compound; space group; case; functional; remark; result; expt.
α-platinum dioxide; P6_3mc; 2D slab, thickness of 2 layers; LDA; -; conduction band minimum below the vacuum level 5.89 eV; -
ordered Hf0.5Ti0.5Si; -; (100) surface slab, ~7 Å thick, indexed on the ordered crystal's axes; PBEsol; -; WF 3.83 eV; -
defect chalcopyrite In2HgTe4; -; neutral vacant In site (site 1 of 2), supercell of 35 atoms; PBEsol; -; "average outward movement of the atoms coordinating the defect site -0.742 Å; maximum change in position of a host atom 0.931 Å"; -
trigonal MoNbSSe3; P3m1; -; r2SCAN; doubtful; DOS within ~0.4 eV of EF 0.391 states/eV per atom; -
rhombohedral ordered CdI1.5Cl0.5; R-3m; 2D slab, 1-layer; PBE+D3(BJ); -; calculated min. direct gap 2.253 eV; -
tetragonal SrTiO3; I4/mcm; (100) surface, 11.1 Å film; PBE; -; calculated E_gap 2.51 eV; bulk SrTiO3 (I4/mcm): band gap 3.2 eV (single crystal, 4.2 K, spectroscopic ellipsometry)
CdI2-type iron(II) bromide; -; 2D slab, thickness of 2 layers; PBEsol; -; WF 4.93 eV; -
ordered TiCl1.5Br1.5; -; Pb incorporated on the Ti sublattice in a sheet, substitution level 1/8; PBE; doubtful; WF 5.28 eV; -
monoclinic BiBa2SbS6; C2/m; -; vdW-DF-cx; -; DOS within ~0.4 eV of EF 0.290 states/eV per atom; -
vacancy-ordered double perovskite rubidium hexachloropalladate; Fm-3m; -; GW (G0W0@PBEsol); -; calculated E_gap 3.32 eV; -
CrSb2; Pnnm; (010) surface, 10.3 Å film; PBE; not the ground state; "DOS within ~0.2 eV of EF 0.612 states/eV per atom; spin polarization near the Fermi level 39.83 %; largest local magnetic moment (spin contribution) 3.281 μB"; -
orthorhombic tungsten dichloride dioxide (WO2Cl2); Pmc2_1; 2D slab, 1-layer; HSE06@PBE; -; calculated min. direct gap 3.365 eV; bulk WO2Cl2 (Cc): band gap 2.8 eV (UV-vis diffuse reflectance)
monoclinic GaIn2PAs2(010) surface; Cm; slab thickness = 8.3 Å; WC; -; conduction band minimum below the vacuum level 3.78 eV; -
orthorhombic InMg10As; Amm2; neutral As-on-Mg antisite defect (site 1 of 7), vs. pure elements, 36 atoms/cell; PBEsol; -; energy of formation -0.64 eV; -
Ga2AlN3; P3m1; C substituting for N (next to 3 Al and 1 Ga), 1 in 12; PBE; doubtful: the moment doesn't fit the electron count, so bands are partly filled on this k-mesh; "M_tot per cell 0.506 μB; largest local magnetic moment (spin contribution) 0.147 μB"; -
rhombohedral ordered Sc0.4In0.4Al0.2N; R3m; -; PBEsol; -; mean atomic volume 11.2 Å³/atom; -
Zr2CSn MAX phase; P6_3/mmc; -; PBE; -; DOS within ~0.4 eV of EF 0.397 states/eV per atom; -
hcp yttrium(10-10) surface; P6_3/mmc; slab thickness = 15.6 Å; r2SCAN; -; specific surface energy 1.03 J/m2; -
hexagonal germanium dioxide (GeO2); P6_322; -; MACE-MPA-0 (machine-learned potential); -; formation energy -1.76 eV per atom; GeO2 (phase not stated): formation enthalpy -580 kJ/mol (298 K)
tetragonal AgLiF2(110) surface; I-42d; slab thickness = 7.3 Å; PBE; -; "mean distance to the closest neighbouring atom 1.916 Å; distance between the top and bottom atomic planes of the slab 6.330 Å; smallest interatomic separation 1.781 Å"; -
Sb4Se3Te3; C2/m; -; MACE-MPA-0 (machine-learned potential); -; "shear modulus (VRH average) 9.96 GPa; isotropic Young's modulus in the Voigt–Reuss–Hill (VRH) scheme 24.45 GPa"; -
hexagonal sodium bismuthide(0001) surface; P6_3/mmc; slab thickness = 8.4 Å; r2SCAN; -; specific surface energy 0.38 J/m2; -
monoclinic PtCoSi2(001) surface; P2_1; slab thickness = 14.1 Å; PBE; doubtful: it includes the strain energy of another functional's geometry; specific surface energy 0.89 J/m2; -
GeSiCSn; P-4m2; neutral Si vacancy, 32-atom cell; PBE; -; maximum change in position of a host atom 1.861 Å; -
SnGe3O8; C2; -; PBEsol; -; "shear modulus (VRH average) 17.09 GPa; isotropic Young's modulus in the Voigt–Reuss–Hill (VRH) scheme 36.19 GPa"; -
ZnLi; -; (111) surface slab, ca. 14 Å thick, outermost zinc exchanged for cadmium; PBEsol; -; WF 3.94 eV; -
PbSnO2; P4mm; sheet, 3 layers; r2SCAN; doubtful; valence band maximum below the vacuum level 5.74 eV; -
rhombohedral ordered Cs2Na0.5Li0.5CoF6; R3m; -; PBE0; -; largest local magnetic moment (spin contribution) 3.304 μB; -
cubic ordered AlSb0.75As0.25; P-43m; -; PBEsol; -; electron effective mass 0.17 mₑ; -
WTaS4; -; 2D slab; LDA; -; "cell length a 3.209 Å; lattice constant b 5.569 Å; vertical height h between the lowest and highest atoms 3.109 Å"; -
tetragonal Bi2OS2; P4/nmm; 2D slab, thickness of 2 layers; PBE+D3(BJ); doubtful: the k-points may have missed a band edge, or a crossing of bands; conduction band minimum below the vacuum level 4.30 eV; -
monoclinic TiHf2Se3Te3; Cm; 2D slab, thickness of 2 layers; PBE+D3(BJ); -; WF 4.90 eV; -